DFT results

[DFT-r2SCAN] Mo2O3 (molybdenum(III) oxide) in R-3c, no. 167: cell parameter a = 4.644 Å, c = 16.79 Å, ρ = 7.621 g/cm³, nearest-neighbor distance averaged over all atoms = 2.049 Å, mean bond length at the Mo site for 6-fold coordination = 2.087 Å
[DFT-r2SCAN] Cd4Zn3S5Te2 in R3m: cell parameter a = 4.119 Å, c = 72.32 Å, ρ = 4.976 g/cm³, nearest-neighbor distance averaged over all atoms = 2.483 Å, min. Zn–1NN distance = 2.329 Å, d_max from Zn to its first coordination shell = 2.626 Å
[DFT-r2SCAN] SrBeAsH in P3m1, no. 156: cell parameter a = 3.999 Å, c = 4.721 Å, ρ = 4.383 g/cm³, nearest-neighbor distance averaged over all atoms = 1.914 Å, mean bond length at the As site for 3-fold coordination = 2.358 Å
[DFT-PBEsol] Ti2RhPtGa2 in P-6m2, no. 187: cell parameter a = 4.374 Å, c = 5.269 Å, ρ = 10.14 g/cm³, nearest-neighbor distance averaged over all atoms = 2.538 Å
[DFT-PBEsol] rock-salt ScSb in Fm-3m: cell parameter a = 5.810 Å, ρ = 5.646 g/cm³, nearest-neighbor distance averaged over all atoms = 2.905 Å, mean bond length at the Sb site for 6-fold coordination = 2.905 Å; vs experiment: a = 5.86 Å (rock-salt)
[DFT-r2SCAN] MgF2 in Pa-3, at 4 GPa: cell parameter a = 4.867 Å, ρ = 3.589 g/cm³, nearest-neighbor distance averaged over all atoms = 1.988 Å, min. Mg–1NN distance = 1.988 Å, d_max from Mg to its first coordination shell = 1.988 Å, change in cell volume = -3.060 %; vs experiment: MgF2 (P42/mnm) at ambient pressure: density = 3.18 g/cm³ (Irtran-1)
[DFT-r2SCAN] LaYCu2O4 in P-3m1, no. 164: cell parameter a = 3.696 Å, c = 11.31 Å, ρ = 5.198 g/cm³, nearest-neighbor distance averaged over all atoms = 1.942 Å
[DFT-r2SCAN] Cs2PdF6 in P-3m1, no. 164, at 5 GPa: cell parameter a = 5.995 Å, c = 4.689 Å, ρ = 5.532 g/cm³, nearest-neighbor distance averaged over all atoms = 2.140 Å
[DFT-PBEsol] CsCl-type BeTi: cell parameter a = 2.905 Å, ρ = 3.854 g/cm³, nearest-neighbor distance averaged over all atoms = 2.516 Å, mean bond length at the Be site for 8-fold coordination = 2.516 Å; vs experiment: a = 2.94 Å (B2, CsCl type, metastable phase, approximate stoichiometry)
[DFT-r2SCAN] InAlBAs3 in P3m1, no. 156: cell parameter a = 3.905 Å, c = 9.816 Å, ρ = 4.834 g/cm³, nearest-neighbor distance averaged over all atoms = 2.311 Å
[DFT-r2SCAN] TiNbMoZn in P4mm, no. 99: cell parameter a = 3.260 Å, c = 6.025 Å, ρ = 7.837 g/cm³, nearest-neighbor distance averaged over all atoms = 2.733 Å, min. Mo–1NN distance = 2.726 Å, d_max from Mo to its first coordination shell = 3.260 Å
[DFT-PBEsol] BaMgGaSn2 in I-4m2, no. 119: cell parameter a = 4.676 Å, c = 12.68 Å, ρ = 5.615 g/cm³, nearest-neighbor distance averaged over all atoms = 3.025 Å
[DFT-r2SCAN] PbO (lead(II) oxide) in Imm2, no. 44: cell parameter a = 3.572 Å, unit cell dimension b = 13.87 Å, c = 4.843 Å, ρ = 9.271 g/cm³, nearest-neighbor distance averaged over all atoms = 2.271 Å, min. Pb–1NN distance = 2.242 Å; vs experiment: PbO (phase not stated): density = 9.53 g/cm³ (specific gravity; yellow lead oxide, sold as litharge)
[DFT-r2SCAN] LaIr2B2N in Fmmm: cell parameter a = 5.509 Å, unit cell dimension b = 5.510 Å, c = 10.12 Å, ρ = 12.09 g/cm³, nearest-neighbor distance averaged over all atoms = 1.937 Å, mean bond length at the La site for 4-fold coordination = 2.755 Å
[DFT-r2SCAN] Mg2HfO4 in C2/m, no. 12, -2.25% biaxial strain in the (100) plane: cell parameter a = 11.21 Å, unit cell dimension b = 3.228 Å, c = 5.018 Å, ρ = 5.542 g/cm³, nearest-neighbor distance averaged over all atoms = 1.957 Å, min. Mg–1NN distance = 1.927 Å
[DFT-r2SCAN] Zr2Pt2GaSb in I-42d, no. 122, +2.4% uniaxial strain along [110]: cell parameter a = 6.355 Å, c = 12.45 Å, ρ = 10.10 g/cm³, nearest-neighbor distance averaged over all atoms = 2.681 Å, min. Pt–1NN distance = 2.659 Å, d_max from Pt to its first coordination shell = 2.813 Å
[DFT-r2SCAN] Ga4SnSb2Te in I-42m, no. 121, at 2 GPa: cell parameter a = 6.085 Å, c = 12.23 Å, ρ = 5.638 g/cm³, nearest-neighbor distance averaged over all atoms = 2.614 Å, min. Te–1NN distance = 2.712 Å, d_max from Te to its first coordination shell = 2.712 Å
[DFT-r2SCAN] thortveitite-type scandium disilicate, -2.4% biaxial strain in the (001) plane: cell parameter a = 6.357 Å, unit cell dimension b = 8.295 Å, c = 4.785 Å, ρ = 3.472 g/cm³, nearest-neighbor distance averaged over all atoms = 1.699 Å, min. O–1NN distance = 1.601 Å; vs experiment: Sc2Si2O7 (C2/m): a = 6.505, b = 8.501, c = 4.68 Å (295 K, powder X-ray diffraction, on the paper's own axes); unstrained Sc2Si2O7 (thortveitite, C2/m): density = 3.3 g/cm³
[DFT-r2SCAN] WCr5 in Cmmm, no. 65 (remark: doubtful): cell parameter a = 4.209 Å, unit cell dimension b = 12.66 Å, c = 2.984 Å, ρ = 9.270 g/cm³, nearest-neighbor distance averaged over all atoms = 2.563 Å, mean bond length at the W site for 8-fold coordination = 2.586 Å
[DFT-r2SCAN] Ag3PoF in Pm-3m, no. 221: cell parameter a = 4.690 Å, ρ = 8.877 g/cm³, nearest-neighbor distance averaged over all atoms = 2.539 Å, mean bond length at the Ag site for 2-fold coordination = 2.345 Å
[DFT-r2SCAN] SrMg2Sn2 in I4/mmm, no. 139, -1.2% uniaxial strain along [110]: cell parameter a = 4.753 Å, c = 12.41 Å, ρ = 4.428 g/cm³, nearest-neighbor distance averaged over all atoms = 3.039 Å, min. Sr–1NN distance = 3.630 Å, d_max from Sr to its first coordination shell = 3.908 Å
[rVV10] AgBrCl in P2/m, no. 10: cell parameter a = 6.811 Å, unit cell dimension b = 3.739 Å, c = 6.841 Å, ρ = 4.693 g/cm³, nearest-neighbor distance averaged over all atoms = 2.582 Å, mean bond length at the Ag site for 4-fold coordination = 2.582 Å
[DFT-r2SCAN] Ga2TeSSe in Cc, no. 9: cell parameter a = 10.46 Å, unit cell dimension b = 9.819 Å, c = 7.278 Å, ρ = 4.328 g/cm³, nearest-neighbor distance averaged over all atoms = 2.389 Å, β (conventional cell) = 129.1 degrees
[DFT-r2SCAN] K4HClBr2 in P2/m, no. 10, +2.25% biaxial strain in the (001) plane: cell parameter a = 7.941 Å, unit cell dimension b = 4.585 Å, c = 7.660 Å, ρ = 2.236 g/cm³, nearest-neighbor distance averaged over all atoms = 3.139 Å, min. Cl–1NN distance = 3.154 Å
[r2SCAN+D3(BJ)] HfZr4S3Se7 in P3m1, no. 156, +3% uniaxial strain along [11-20]: cell parameter a = 3.757 Å, c = 30.22 Å, ρ = 5.267 g/cm³, nearest-neighbor distance averaged over all atoms = 2.627 Å, min. Hf–1NN distance = 2.658 Å, d_max from Hf to its first coordination shell = 2.685 Å
[DFT-PBEsol] corundum V2O3 in R-3c: cell parameter a = 4.774 Å, c = 14.23 Å, ρ = 5.316 g/cm³, nearest-neighbor distance averaged over all atoms = 1.947 Å, min. O–1NN distance = 1.947 Å, d_max from O to its first coordination shell = 2.012 Å; vs experiment: a = 4.954, c = 13.989 Å (295 K, powder XRD), density = 4.87 g/cm³ (corundum, given as specific gravity)
[DFT-r2SCAN] β-MoNi4: cell parameter a = 5.672 Å, c = 3.520 Å, ρ = 9.698 g/cm³, nearest-neighbor distance averaged over all atoms = 2.507 Å, mean bond length at the Mo site for 12-fold coordination = 2.524 Å; vs experiment: a = 5.724, c = 3.564 Å (tetragonal, X-ray diffraction)
[DFT-r2SCAN] NaO (sodium peroxide) in P63/mmc, no. 194, at 4.5 GPa: cell parameter a = 3.616 Å, c = 7.986 Å, ρ = 2.864 g/cm³, nearest-neighbor distance averaged over all atoms = 1.933 Å, min. O–1NN distance = 1.543 Å, d_max from O to its first coordination shell = 1.543 Å; vs experiment: NaO (hexagonal, P-62m) at ambient pressure: density = 2.6 g/cm³
[DFT-r2SCAN] rhombohedral LaFeO3 in R-3c: cell parameter a = 5.611 Å, c = 13.44 Å, ρ = 6.600 g/cm³, nearest-neighbor distance averaged over all atoms = 2.088 Å; vs experiment: LaFeO3 (orthorhombic, Pnma): density = 6.63 g/cm³
[DFT-PBEsol] Sn2Ge2S3Se in Cm: cell parameter a = 13.29 Å, unit cell dimension b = 3.949 Å, c = 6.930 Å, ρ = 5.173 g/cm³, nearest-neighbor distance averaged over all atoms = 2.632 Å, β (conventional cell) = 100.2 degrees
[DFT-r2SCAN] alpha-bismuth oxide in P21/c, no. 14, at 15 GPa: cell parameter a = 5.821 Å, unit cell dimension b = 7.421 Å, c = 7.146 Å, ρ = 10.86 g/cm³, nearest-neighbor distance averaged over all atoms = 2.163 Å, min. O–1NN distance = 2.149 Å; vs experiment: Bi2O3 (alpha, monoclinic, P21/c): a = 5.849, b = 8.164, c = 7.504 Å (300 K, synchrotron powder XRD, on the paper's own axes); Bi2O3 (α (bismite), P21/c) at ambient pressure: density = 9.371 g/cm³ (298 K, X-ray density)
[r2SCAN+D3(BJ)] 1T-platinum disulfide: cell parameter a = 3.552 Å, c = 5.089 Å, ρ = 7.742 g/cm³, nearest-neighbor distance averaged over all atoms = 2.387 Å, mean bond length at the S site for 3-fold coordination = 2.387 Å; vs experiment: a = 3.543, c = 5.039 Å (Cd(OH)2 type, 293 K, X-ray powder diffraction), density = 7.66 g/cm³ (298 K)